Calculated properties

## hexagonal MgTe (P63/mmc, #194)
r2SCAN+rVV10 results
ΔE_hull: 27 meV atom⁻¹
atomisation energy per atom: 3.16 eV atom⁻¹
density ρ: 4.85 g/cm³
formation enthalpy with spin-orbit coupling: -0.993 eV atom⁻¹
experimental value: MgTe (P63mc): formation enthalpy -208 kJ/mol, or -1.08 eV/atom (powder, tabulated experimental enthalpy); MgTe (phase not stated): cohesive energy 132 kcal/mol (four-coordinate structure); MgTe (wurtzite, P63mc): density 3.85 g/cm³

## cubic GaMgRhZr (F-43m, #216)
r²SCAN results
d_NN(Mg–Ga): 2.81 Å
d_NN(Zr–Rh): 2.81 Å

## trigonal Ba3CeNi2O8 (P-3m1, #164)
r2SCAN+U results
electron mass m* in the basal (ab) plane: 3.5 m_0
effective electron mass in the c direction: 13 m_0

## monoclinic GaPt5Ti6 (C2/m, #12)
r²SCAN results
net spin moment: 0.00 Bohr magnetons per atom

## orthorhombic Mg2O4Pt (Imma, #74)
r²SCAN results
conduction-band effective mass: 0.79 m_0

## LaMg4 (Immm)
r²SCAN results
ρλ figure of merit along the worst transport axis: 22.3 ×10⁻¹⁶ Ω m²

## cubic O12Pa3Rb4U (Im-3m, #229)
r²SCAN results
electron occupation of the 6d subshell per uranium atom: 1.6
barycentre of the filled part of the U 6d band referenced to the valence band edge E_v: -4.31 eV
electron occupation of the 5f subshell per uranium atom: 2.6
barycentre of the filled part of the U 5f band referenced to the valence band edge E_v: -1.95 eV
electron occupation of the 2p subshell per oxygen atom: 4.7
barycentre of the filled part of the O 2p band referenced to the valence band edge E_v: -3.40 eV

## Cu3Ag3Zn2 (Amm2)
r²SCAN results
imaginary part of the interband dielectric function at 3 eV: 5.3
imaginary part of the interband dielectric function at 5 eV: 4.1

## tetragonal Ba2CaMg (P4/mmm, #123)
r²SCAN results
avg. Bader charge (Ba): 0.79 e
avg. Bader charge (Ca): -0.43 e
avg. Bader charge (Mg): -1.15 e

## monoclinic Cu2HfSSeTe (C2/m, #12)
r2SCAN shifted to the HSE06 gap results
calculated optical absorption onset relative to E_g: 0.29 eV
direct absorption edge (α = 10 μm⁻¹): 1.96 eV
coefficient of direct absorption for 589 nm light: 14 per μm
ideal solar conversion efficiency of a 0.5 micron thick PV cell without phonon-assisted absorption: 20.2 %

## monoclinic Al2GaY8 (C2/m, #12)
r²SCAN results
density of states at the Fermi level: 0.82 per eV per atom

## trigonal Cd2F9MnTl3 (P-3m1, #164)
r2SCAN+U results
max. atomic-sphere spin moment m_s: 4.24 μB

## trigonal AlCdIO6 (P-31c, #163)
r²SCAN results
avg. Bader charge (Cd): 1.46 e
avg. Bader charge (Al): 2.59 e
avg. Bader charge (I): 3.66 e
avg. Bader charge (O): -1.29 e

## orthorhombic MgNpS5Sr2 (Cmc21, #36)
r²SCAN results
density-of-states mass of conduction electrons: 8.3 m_0
effective density of states in the conduction band at 300 K: 6e+20 cm⁻³
energy of the next same-spin conduction band above the lowest conduction band: 0.00 eV
m_h: 7.3 m_0
hole density-of-states effective mass: 8.4 m_0
300 K effective density of valence-band states N_V: 6.1e+20 cm⁻³

## tetragonal Ga5Rh4Ru (P4/mmm, #123)
r²SCAN results
bare conduction-electron plasma energy E_p: 4.43 eV
lowest of the three principal unscreened plasma energies: 4.15 eV
lowest plasmon energy ħω_pl: 19.57 eV
solar energy absorption of an opaque layer: 47 %
light transmittance τ_v of a 10 nm layer: 28 %
hyperbolic bandwidth: 0.00 eV

## tetragonal Cl4Th (I41/amd, #141)
r2SCAN+rVV10 results
bulk modulus K: 41 GPa

## monoclinic BCsP2Rb2 (C2/c, #15)
r2SCAN+rVV10 shifted to the HSE06 gap results
refractive index (589 nm, 51° from c): 2.06
refractive index at 589 nm for light polarized along b: 2.07
n (λ = 589 nm, E at 30° to a): 2.94

## α-PdTi
r²SCAN results
AFM ordering temperature (T_N): 170 K
mean-field transition temperature T_MF: 393 K
paramagnetic Curie–Weiss temperature: 392 K
bandwidth of the spin-wave dispersion: 513 meV

## hexagonal ordered W0.5Mo0.5Te0.5Se1.5 (P-6m2, #187)
r2SCAN+rVV10 results
formation energy per atom: -0.55 eV atom⁻¹

## monoclinic CCaFe2ScSi2 (Cm, #8)
r²SCAN results
C46: 0.3 GPa

## tetragonal InNbPd14 (P4/mmm, #123)
r²SCAN results
lightness (L*): 86
colour parameter a*: -1
yellowness (b*): 3
C* (CIELAB color): 3

## trigonal CGa2OTi4 (P-3m1, #164)
r²SCAN results
ρλ figure of merit along the worst transport axis: 76.4 ×10⁻¹⁶ Ω m²

## orthoferrite FeO3Tm
r2SCAN+U results
C11: 367 GPa
C12: 153 GPa
C13: 149 GPa
C22: 274 GPa
C23: 128 GPa
C33: 320 GPa

## ScIr3Si7 (R-3c)
r²SCAN results
interband transition threshold: 0.48 eV
solar energy absorption of an opaque layer: 53 %
light transmittance τ_v of a 10 nm layer: 23 %
hyperbolic bandwidth: 0.00 eV
mean imaginary part of the interband dielectric function from 800 to 2500 nm: 7.6